At the AM05 level, K2Tl3 (I4/mmm) (remark: doubtful: it includes the strain energy of another functional's geometry) shows an E_f of 0.0 eV per atom.

At the r2SCAN+D3(BJ) level, C9H5F3MoO3 (P1) (at 8 GPa) (remark: doubtful) shows an electron effective mass of 5.69 m_e.

Experiment gives C2HgN2S2 (C2/m) a volume of 20.12 Å³/atom (diffraction). At the HSE06+D3 level, C2HgN2S2 (C2/m) shows a V/N of 21 Å3/atom.

At the PET-OMat-S (machine-learned potential) level, In3S4 (C2/m) (remark: without LO-TO splitting) shows a highest optical phonon frequency at Γ of 266 cm-1.

According to r²SCAN, C13H11Br2N2Sb (Cm) (at 4 GPa) (remark: without LO-TO splitting) has a highest optical phonon frequency at Γ of 3226 cm-1.

At the GGA-PBEsol level, Ti6C5S (C2/m) (at 6 GPa) shows a V/N of 10 Å3/atom.

At the HSE level, InGa6N7 (R3) shows an electron effective mass of 0.17 m_e.

At the GLLB-SC level, Ag2ZnF4 (I4/mmm) shows a hole conductivity effective mass (directional harmonic mean) of 2.359 m_e.

According to GGA-PBEsol, Fe3CoSi4 (R3) (+3.6% biaxial strain in the (0001) plane) has a N(E) within ~0.2 eV of E_F of 0.707 states/eV per atom, a spin polarisation of the electronic states near the Fermi level of -30.06 %, a maximum local spin moment of 0.928 Bohr magnetons, a strain energy E_s of 34.72 meV per atom and a ⟨σ_∥⟩ (tension positive) of 13.76 GPa.

At the r2SCAN+rVV10 level, C7H16F3NO3S (P-1) (at 0.5 GPa) shows an electron effective mass of 1.09 m_e.

According to HSE, MnAg5Al (P4/mmm) has a N(E) within ~0.4 eV of E_F of 0.281 states/eV per atom and a maximum local spin moment of 4.725 Bohr magnetons.

As measured, V2O5 (Pmmn) has a formation enthalpy of -373 kcal/mol (298 K). According to r2SCAN+D3(BJ), β-vanadium pentoxide has an E_f of -2.5 eV per atom.

According to evGW0@r2SCAN, SNF (P-421c) has a computed lowest direct bandgap of 6.495 eV and a median energy of optical excitations of 12.25 eV.

According to PBEsol+SOC, CrCu4 (I4/m) has a computed electronic band gap of 0.0 eV.

According to GGA-PBEsol, Ni3PtAu2Cu9 (Cm) has a net magnetization of 0.0 μB per atom.

According to GGA-PBEsol, Fe2PdAl2B2 (Cmmm) (-2.4% biaxial strain in the (001) plane) has a maximum first-shell bond length around palladium of 2.879 Å and an out-of-plane strain ε_⊥ for the (001) orientation of 2.286 %.